DFT results

[DFT (r2SCAN)] Ga5Al2P5As2 [Cm]: theoretical largest energy gap near the Fermi level = 1.744 eV, theoretical electronic gap between occupied and empty levels = 1.744 eV
[hybrid DFT (HSE06)] CdZnSSe [R3m]: theoretical largest energy gap near the Fermi level = 1.530 eV, theoretical electronic gap between occupied and empty levels = 1.530 eV [lab value: Cd0.5Zn0.5S0.5Se0.5 (wurtzite, P63mc): band gap = 2.43 eV (film, 300 K, optical transmission)]
[hybrid DFT (HSE06)] sanmartinite (zinc tungsten oxide), substitutional molybdenum on the zinc site (MoZn), on 1 of 4 sublattice sites: theoretical largest energy gap near the Fermi level = 2.020 eV, theoretical electronic gap between occupied and empty levels = 0.429 eV, total spin moment ms of the cell = 3.994 Bohr magnetons, maximum local spin moment = 2.493 Bohr magnetons
[r²SCAN+D3(BJ)] Cd3HgS3Se [Cm], substitutional indium on the mercury site (InHg), on 1 of 4 sublattice sites: theoretical largest energy gap near the Fermi level = 0.770 eV, theoretical electronic gap between occupied and empty levels = 0.000 eV
[DFT (r2SCAN)] MnHfF6 [Fm-3m], substitutional tantalum on the hafnium site (TaHf), on 1 of 4 sublattice sites (remark: doubtful: the run may have ended in a false, metastable or unconverged electronic or spin state): theoretical largest energy gap near the Fermi level = 3.025 eV, theoretical electronic gap between occupied and empty levels = 0.000 eV
[HSE06+D3(BJ)] HfSn2Se6 [P-3m1]: theoretical largest energy gap near the Fermi level = 1.196 eV, theoretical electronic gap between occupied and empty levels = 1.196 eV
[DFT (r2SCAN)] Mg3Zn4S2Se5 [R3m], substitutional arsenic on the sulfur site (AsS) (next to 4 Zn), on 1 of 6 sublattice sites: theoretical largest energy gap near the Fermi level = 1.548 eV, theoretical electronic gap between occupied and empty levels = 0.201 eV
[GW (G₀W₀@HSE06)] wurtz-kesterite Ag2FeSiS4: theoretical largest energy gap near the Fermi level = 2.620 eV, theoretical electronic gap between occupied and empty levels = 2.620 eV
[hybrid DFT (HSE06)] Na3Ca3AlP4 [P63mc], substitutional silicon on the phosphorus site (SiP) (4-fold site), on 1 of 16 sublattice sites: theoretical largest energy gap near the Fermi level = 1.248 eV, theoretical electronic gap between occupied and empty levels = 0.000 eV, total spin moment ms of the cell = 1 Bohr magnetons, maximum local spin moment = 0.184 Bohr magnetons
[r²SCAN+rVV10] Ba4NiO6 [R-3c], neutral vacancy on the nickel sublattice (VNi), 44 atoms per supercell: theoretical largest energy gap near the Fermi level = 1.237 eV, theoretical electronic gap between occupied and empty levels = 0.000 eV
[hybrid DFT (HSE06)] stannite-type copper zinc tin selenide: theoretical largest energy gap near the Fermi level = 0.702 eV, theoretical electronic gap between occupied and empty levels = 0.702 eV [lab value: Cu2ZnSnSe4 (I-4): band gap = 1.05 eV (single crystal, electrolyte electroreflectance)]
[r²SCAN50] SC16 gallium monoarsenide: theoretical largest energy gap near the Fermi level = 1.875 eV, theoretical electronic gap between occupied and empty levels = 1.875 eV [lab value: GaAs (F-43m): band gap = 1.42 eV (300 K, bulk)]
[hybrid DFT (HSE06)] AgIn3Sb2Te2 [P-4m2], Cd substituting for In (next to 2 Sb and 2 Te), 1 in 12: theoretical largest energy gap near the Fermi level = 0.359 eV, theoretical electronic gap between occupied and empty levels = 0.000 eV
[hybrid DFT (HSE06)] Pb2CoWO6 [C2/m], Ga substituting for Co, 1 in 4 (remark: not the ground state): theoretical largest energy gap near the Fermi level = 2.548 eV, theoretical electronic gap between occupied and empty levels = 0.000 eV, total spin moment ms of the cell = 8 Bohr magnetons, maximum local spin moment = 2.707 Bohr magnetons
[DFT (LDA)] Mo2SSe2Te, two-dimensional crystal: theoretical largest energy gap near the Fermi level = 1.349 eV, theoretical electronic gap between occupied and empty levels = 1.349 eV
[PBEsol0] lithium niobate-type magnesium titanium trioxide, substitutional iridium on the titanium site (IrTi), dopant: Ir, 25% (remark: doubtful): theoretical largest energy gap near the Fermi level = 2.124 eV, theoretical electronic gap between occupied and empty levels = 2.124 eV [lab value: undoped MgTiO3 (R-3): band gap = 3.7 eV (298 K)]
[AM05] barium metatitanate [C2221], substitutional rubidium on the barium site (RbBa) (site 2 of 2), on 1 of 6 sublattice sites: theoretical largest energy gap near the Fermi level = 1.648 eV, theoretical electronic gap between occupied and empty levels = 0.155 eV [lab value: undoped BaTiO3 (perovskite, P4mm): band gap = 3.3 eV (approximate)]
[HSE06+D3(BJ)] ScSbSeTe2 [P1], neutral vacancy on the scandium sublattice (VSc) (site 3 of 3), 30 atoms per supercell (remark: doubtful: the cell, or its vacuum, may be too small for this result): theoretical largest energy gap near the Fermi level = 0.741 eV
[PBEsol+D3(BJ)] AgBGeO4 [I-4], neutral vacancy on the silver sublattice (VAg), 28 atoms per supercell: theoretical largest energy gap near the Fermi level = 2.343 eV, theoretical electronic gap between occupied and empty levels = 0.000 eV
[DD-r²SCANH+SOC] W2MoTe6 [P3m1], neutral Te vacancy (site 1 of 6), 36-atom cell: theoretical largest energy gap near the Fermi level = 0.254 eV, theoretical electronic gap between occupied and empty levels = 0.254 eV
[hybrid DFT (HSE06)] YAP (yttrium monoaluminate), substitutional zinc on the aluminum site (ZnAl), on 1 of 8 sublattice sites: theoretical largest energy gap near the Fermi level = 6.384 eV, theoretical electronic gap between occupied and empty levels = 0.831 eV, total spin moment ms of the cell = 1 Bohr magnetons, maximum local spin moment = 0.179 Bohr magnetons
[r²SCAN+SOC] RhBO3 [R-3c], substitutional platinum on the rhodium site (PtRh), on 1 of 8 sublattice sites: theoretical largest energy gap near the Fermi level = 1.121 eV, theoretical electronic gap between occupied and empty levels = 0.000 eV
[DD-r²SCANH] ilmenite-type lithium metaniobate: theoretical largest energy gap near the Fermi level = 6.655 eV, theoretical electronic gap between occupied and empty levels = 6.655 eV [lab value: LiNbO3 (R3c): optical gap = 3.85 eV (optical absorption)]
[r²SCAN+rVV10] Mg2Al3GaO8 [Cm]: theoretical largest energy gap near the Fermi level = 4.824 eV, theoretical electronic gap between occupied and empty levels = 4.824 eV